| crystal | symmetry | case | functional | remark | result | measured |
|---|---|---|---|---|---|---|
| tin oxide SnO₂ | P4₂/nmc, tetragonal | - | DFT-PBEsol | - | mass per unit volume 7.314 g/cc; lattice parameter a 3.559 Å; c 5.403 Å | SnO2 (tetragonal, P42/mnm): density 6.85 g/cm³ (298 K) |
| zirconium tin oxide ZrSnO₄ | Pmn2₁, orthorhombic | - | DFT-PBE | - | mass per unit volume 5.891 g/cc; mean distance to the closest neighbouring atom 2.096 Å; lattice parameter a 3.252 Å; b 9.744 Å; c 4.874 Å; ⟨d⟩ from the Zr site to its 6 NNs 2.114 Å | - |
| VMnZnAl9 | P-6m2 | - | DFT-PBE | - | mass per unit volume 3.621 g/cc; mean distance to the closest neighbouring atom 2.637 Å; lattice parameter a 8.745 Å; c 2.867 Å; ⟨d⟩ from the V site to its 11 NNs 2.707 Å | - |
| NbMo3N4 | P-6m2 | P-6m2 order with 6% unlike pairs | DFT-r2SCAN | - | mass per unit volume 8.886 g/cc; mean distance to the closest neighbouring atom 2.186 Å; lattice parameter a 2.871 Å; c 22.86 Å | - |
| A15 GeNb₃ | - | ε_biax = +1% in the (110) plane | DFT-r2SCAN | - | mass per unit volume 8.502 g/cc; mean distance to the closest neighbouring atom 2.627 Å; shortest center-to-vertex distance in the Nb coordination polyhedron 2.524 Å; d_max from Nb to its first coordination shell 3.195 Å; strain along the (110) plane normal -1.129 % | unstrained GeNb3 (β-W type, Pm-3n): density 8.47 g/cm³ (X-ray density) |
| Bi₂Ga₂InP | I4̄m2, tetragonal | - | DFT-PBEsol | - | mass per unit volume 6.656 g/cc; mean distance to the closest neighbouring atom 2.617 Å; lattice parameter a 4.318 Å; c 18.82 Å; ⟨d⟩ from the Bi site to its 4 NNs 2.774 Å | - |
| cubic Laves phase HfNi₂ | - | - | DFT-PBE | - | mass per unit volume 11.85 g/cc; mean distance to the closest neighbouring atom 2.588 Å; lattice parameter a 6.922 Å; ⟨d⟩ from the Hf site to its 16 NNs 2.902 Å | a = 6.906 Å (diffraction) |
| manganese nickel antimonide MnNiSb₆ | C2/m, monoclinic | - | DFT-PBEsol | - | mass per unit volume 7.456 g/cc; mean distance to the closest neighbouring atom 2.532 Å; lattice parameter a 12.79 Å; b 9.117 Å; c 9.071 Å; angle β between the conventional lattice vectors a and c 134.7 degrees | - |
| ordered Mo₀.₅W₀.₅SSe | P6̄m2, hexagonal | - | PBE+D3(BJ) | - | mass per unit volume 7.521 g/cc; mean distance to the closest neighbouring atom 2.469 Å; lattice parameter a 3.213 Å; c 12.40 Å; ⟨d⟩ from the W site to its 6 NNs 2.523 Å | - |
| ordered Ga₀.₅In₀.₅As | P3m1, trigonal | - | DFT-PBEsol | - | mass per unit volume 5.459 g/cc; mean distance to the closest neighbouring atom 2.502 Å; lattice parameter a 4.142 Å; c 6.848 Å; ⟨d⟩ from the As site to its 4 NNs 2.548 Å | - |
| TaP | I41md | - | DFT-PBE | - | mass per unit volume 11.07 g/cc; mean distance to the closest neighbouring atom 2.533 Å; lattice parameter a 3.337 Å; c 11.42 Å; ⟨d⟩ from the P site to its 6 NNs 2.540 Å | density 11.15 g/cm³ (tetragonal), a = 3.32, c = 11.34 Å (body-centred tetragonal, non-centrosymmetric, single crystal, 300 K, x-ray diffraction) |
| cesium palladium bromide Cs₂PdBr₄ | P4/mmm, tetragonal | - | DFT-PBEsol | - | mass per unit volume 4.021 g/cc; mean distance to the closest neighbouring atom 2.782 Å; lattice parameter a 7.685 Å; c 4.838 Å; ⟨d⟩ from the Cs site to its 8 NNs 3.649 Å | - |
| AlN | F-43m | +0.8% biaxial strain in the (001) plane | DFT-PBEsol | - | mass per unit volume 3.223 g/cc; mean distance to the closest neighbouring atom 1.900 Å; shortest center-to-vertex distance in the N coordination polyhedron 1.900 Å; d_max from N to its first coordination shell 1.900 Å; strain along the (001) plane normal -0.902 % | unstrained AlN (hexagonal, P63mc): density 3.25 g/cm³ (293 K) |
| Nb₇Fe₆ intermetallic | R3̄m, rhombohedral | - | DFT-PBEsol | - | mass per unit volume 8.944 g/cc; mean distance to the closest neighbouring atom 2.528 Å; lattice parameter a 4.909 Å; c 26.30 Å; mean distance between the Nb site and its first-shell neighbors 2.828 Å | - |
| Cl₂H₄MnO₂ | C2/m, monoclinic | - | DFT-PBEsol | not the ground state | mass per unit volume 2.327 g/cc; mean distance to the closest neighbouring atom 1.367 Å; lattice parameter a 7.573 Å; b 8.505 Å; c 3.664 Å; angle β between the conventional lattice vectors a and c 101.8 degrees | density 2.272 g/cm³ (pycnometry), a = 7.406, b = 8.803, c = 3.688 Å (298 K, X-ray powder diffraction, on the paper's own axes) |
| Sr3Ti2NbO9 | P4/mmm | - | DFT-PBE | - | mass per unit volume 5.210 g/cc; mean distance to the closest neighbouring atom 2.134 Å; lattice parameter a 3.985 Å; c 11.95 Å; ⟨d⟩ from the Nb site to its 6 NNs 1.996 Å | - |
| cubic perovskite BaO₃Ti | - | -0.8% uniaxial strain parallel to [110] | DFT-PBE | - | mass per unit volume 5.954 g/cc; mean distance to the closest neighbouring atom 2.173 Å; shortest center-to-vertex distance in the O coordination polyhedron 2.007 Å; d_max from O to its first coordination shell 2.019 Å; average transverse strain 0.195 % | unstrained BaO3Ti (cubic perovskite, Pm-3m): density 6 g/cm³ (approximate) |
| NaGaO2 | Pna21 | - | DFT-PBEsol | - | mass per unit volume 3.916 g/cc; mean distance to the closest neighbouring atom 1.957 Å; lattice parameter a 5.532 Å; b 7.198 Å; c 5.312 Å; ⟨d⟩ from the Na site to its 4 NNs 2.309 Å | density 3.91 g/cm³ (β-NaFeO2 type), a = 5.498, b = 7.206, c = 5.298 Å (diffraction, on the paper's own axes) |
| barium manganese germanide BaMnGe₂ | I4/mmm, tetragonal | - | DFT-PBEsol | - | mass per unit volume 6.083 g/cc; mean distance to the closest neighbouring atom 2.714 Å; lattice parameter a 3.830 Å; c 25.13 Å; ⟨d⟩ from the Ge site to its 4 NNs 2.576 Å | - |
| As₃BiSeTe₅ | Cm, monoclinic | - | PBE+D3(BJ) | - | mass per unit volume 6.828 g/cc; mean distance to the closest neighbouring atom 2.713 Å; lattice parameter a 14.47 Å; b 4.058 Å; c 9.596 Å; angle β between the conventional lattice vectors a and c 96.51 degrees | - |
| MgAg₂In intermetallic | Fm3̄m, cubic | - | DFT-PBE | - | mass per unit volume 7.611 g/cc; mean distance to the closest neighbouring atom 2.930 Å; lattice parameter a 6.766 Å; ⟨d⟩ from the In site to its 8 NNs 2.930 Å | - |
| RuPtCu₂Al₈ intermetallic | C222, orthorhombic | - | DFT-PBE | - | mass per unit volume 5.693 g/cc; mean distance to the closest neighbouring atom 2.562 Å; lattice parameter a 5.061 Å; b 8.562 Å; c 8.603 Å; ⟨d⟩ from the Ru site to its 10 NNs 2.565 Å | - |
| Cl₂INa | R3̄m, rhombohedral | - | DFT (LDA) | - | mass per unit volume 3.364 g/cc; mean distance to the closest neighbouring atom 2.679 Å; lattice parameter a 5.347 Å; c 13.21 Å; ⟨d⟩ from the Na site to its 8 NNs 3.277 Å | - |
| ZrGe2SiO8 | C2 | - | DFT-PBE | - | mass per unit volume 3.022 g/cc; mean distance to the closest neighbouring atom 1.722 Å; lattice parameter a 7.555 Å; b 7.513 Å; c 7.600 Å; angle β between the conventional lattice vectors a and c 90.47 degrees | - |
| polar orthorhombic O₂Zr | - | - | DFT-r2SCAN | - | mass per unit volume 5.979 g/cc; mean distance to the closest neighbouring atom 2.071 Å; lattice parameter a 5.287 Å; b 5.076 Å; c 5.100 Å; ⟨d⟩ from the Zr site to its 7 NNs 2.167 Å | a = 5.26, b = 5.068, c = 5.077 Å (diffraction, on the paper's own axes); O2Zr (phase not stated): density 5.8 g/cm³ (engineering ceramic) |
| cubic O₃SrZr | Pm3̄m, cubic | - | DFT-PBEsol | - | mass per unit volume 5.369 g/cc; mean distance to the closest neighbouring atom 2.233 Å; lattice parameter a 4.124 Å; closest interatomic contact involving zirconium 2.062 Å | density 5.48 g/cm³ (cubic perovskite, pycnometry), a = 4.154 Å (cubic perovskite) |
| NiTi₂ intermetallic | Fm3̄m, cubic | - | DFT-PBEsol | - | mass per unit volume 5.331 g/cc; mean distance to the closest neighbouring atom 2.500 Å; lattice parameter a 5.773 Å; ⟨d⟩ from the Ti site to its 4 NNs 2.500 Å | - |
| ordered Mg₀.₄Hg₀.₆O | Imm2, orthorhombic | - | DFT-r2SCAN | - | mass per unit volume 8.251 g/cc; mean distance to the closest neighbouring atom 2.029 Å; lattice parameter a 3.386 Å; b 18.24 Å; c 4.760 Å; ⟨d⟩ from the Hg site to its 4 NNs 2.287 Å | - |
| Li2PbNb2O7 | I4/mmm | - | DFT-PBEsol | - | mass per unit volume 6.113 g/cc; mean distance to the closest neighbouring atom 2.031 Å; lattice parameter a 3.960 Å; c 17.98 Å; ⟨d⟩ from the Pb site to its 12 NNs 2.785 Å | - |
| ordered CdTe₀.₇₅Se₀.₂₅ | P4̄3m, cubic | - | DFT-PBEsol | - | mass per unit volume 5.793 g/cc; mean distance to the closest neighbouring atom 2.721 Å; lattice parameter a 6.393 Å; ⟨d⟩ from the Cd site to its 4 NNs 2.769 Å | - |
| Co2HfV2 | I4/mmm | - | DFT-PBEsol | - | mass per unit volume 9.370 g/cc; mean distance to the closest neighbouring atom 2.395 Å; lattice parameter a 3.797 Å; c 9.793 Å; ⟨d⟩ from the V site to its 5 NNs 2.296 Å | - |
| TaCuCoAl intermetallic | P4mm, tetragonal | - | DFT-PBEsol | - | mass per unit volume 10.53 g/cc; mean distance to the closest neighbouring atom 2.505 Å; lattice parameter a 2.815 Å; c 6.577 Å; ⟨d⟩ from the Cu site to its 14 NNs 2.783 Å | - |